Within HSE06+D3, tungsten sulfide tetrabromide (P-1) is found to have a V/N of 33 A^3/atom. As measured, WSBr4 (P21/c) has a volume of 29.21 Å³/atom (diffraction).

Gd2BiO2 (I4/mmm) (-2% biaxial strain in the (001) plane) was studied in DFT-HSE06, where its V/N equals 20 A^3/atom.

Ge2IrNiSc (I-4m2) was studied in SevenNet-0 (machine-learned potential), where its V/N equals 16 A^3/atom.

Au5MgP (P4/mmm) was studied in OFR2, where its V/N equals 18 A^3/atom.

CsPbInCl6 (P312) (-1.5% biaxial strain in the (0001) plane) was studied in DFT-PBEsol, where its V/N equals 36 A^3/atom.

Within vdW-DF2, GaInN2Ti6 (P4/mmm) is found to have a V/N of 15 A^3/atom.

BaFSe2Y (P4/mmm) was studied in PET-MAD-S 1.6+D3(BJ) (machine-learned potential), where its V/N equals 27 A^3/atom.

Na2CeN2 (P-3m1) was studied in DFT-PBEsol, where its V/N equals 15 A^3/atom.

CoMnNi4 (Pmmm) was studied in MACE-MPA-0 (machine-learned potential), where its V/N equals 11 A^3/atom.

Fe2Ni2Pt3 (R3m) was studied in DFT-PBEsol, where its V/N equals 13 A^3/atom.

Within DFT-PBEsol, Al9N2Tl3 (P-3m1) is found to have a V/N of 18 A^3/atom.

Within DFT-r2SCAN, CoFeGe4Y2 (C2) (biaxially strained by +1.5% in the (001) plane) is found to have a V/N of 18 A^3/atom.

Within DFT-PBEsol, BBi2Ni6 (Fm-3m) (uniaxially strained by -0.5% along [110]) is found to have a V/N of 13 A^3/atom.

CuInSn (R-3m) was studied in DFT-r2SCAN, where its V/N equals 21 A^3/atom.

Within DFT-PBEsol, As4CaGa2Sr2 (C2/m) is found to have a V/N of 25 A^3/atom.

PbSe6Sr5 (P-31m) was studied in GAM, where its V/N equals 33 A^3/atom.

trirutile cobalt(II) tantalate was studied in DFT-r2SCAN, where its V/N equals 11 A^3/atom. When it is measured, the volume is 11.43 Å³/atom (diffraction).

C6VZr5 (C2/m) was studied in DFT-r2SCAN, where its V/N equals 12 A^3/atom.

magnesium metasilicate (Pbca) was studied in PET-OMat-S (machine-learned potential), where its V/N equals 11 A^3/atom. Experimentally, it has a volume of 10.42 Å³/atom (diffraction).

Within rVV10, C2H8N2 (P21/c) (at 2 GPa) is found to have a V/N of 6 A^3/atom. Experiment gives C2H8N2 (P21/c) at ambient pressure a volume of 6.74 Å³/atom (296 K, diffraction).

N6ScTi5 (C2/m) was studied in GFN1-xTB (tight binding), where its V/N equals 9 A^3/atom.

Cu3Ti4W (P4/mmm) (biaxially strained by -1.5% in the (100) plane) was studied in EAM (force field), where its V/N equals 15 A^3/atom.

Ge2SnTe4 (C2/m) was studied in DFT-PBEsol, where its V/N equals 29 A^3/atom.

Within PET-OMAD-S (machine-learned potential), Cd2N3Ta (C2/m) (uniaxially strained by +0.8% along [100]) is found to have a V/N of 12 A^3/atom.